DFT results

ScK2SbS4 (space group P2/m) by r2SCAN -> volume 24.5 Å³/atom
In3P2Sb (space group Cm) by PBEsol -> shear modulus (Hill average) 26.31 GPa, Young's modulus (Hill average) 68.20 GPa, highest zone-centre vibration of the computed cell 317.0 cm⁻¹, Poisson's ratio (Hill average) 0.296, Vickers hardness (empirical estimate) 3.974 GPa, longitudinal speed of sound in a polycrystal 4.189 km/s
ZnFe3 (space group P-6m2) by r2SCAN+rVV10 -> density of states within about 0.2 eV of the Fermi level 0.737 states/eV per atom, mean Fermi velocity 2.904 10⁵ m/s
InAl3N3Sb (space group P3m1) by vdW-DF3-opt1 -> energy of formation -0.62 eV/atom
AuLaO2 (space group P63/mmc) by r2SCAN -> energy of formation -1.89 eV/atom
Ag2Hf (space group P6/mmm), in the unit cell of HfCu2 by rSCAN -> density of states within about 0.2 eV of the Fermi level 0.468 states/eV per atom, mean Fermi velocity 5.388 10⁵ m/s
InGeO3 (space group P-31m) by r2SCAN+D3(BJ)-ATM -> hole mass (harmonic mean over directions) 0.847 m_e
MnP-type PtSi, ε_[001] = -1%, uniaxial by r2SCAN -> volume 15.0 Å³/atom; vs measured: unstrained PtSi (Pnma): volume = 14.79 Å³/atom (diffraction)
BeHgS2 (space group Pmc21) by HSE06 -> energy of formation -0.66 eV/atom
TaSi (space group P-6m2) by HSE06 -> density of states within about 0.2 eV of the Fermi level 0.302 states/eV per atom, mean Fermi velocity 8.631 10⁵ m/s
Ca3MgCuAg (space group I4/mmm) by PBEsol -> bulk modulus 34 GPa
SnMn5 (space group Cmmm) by LDA -> net moment 0.54 μB/atom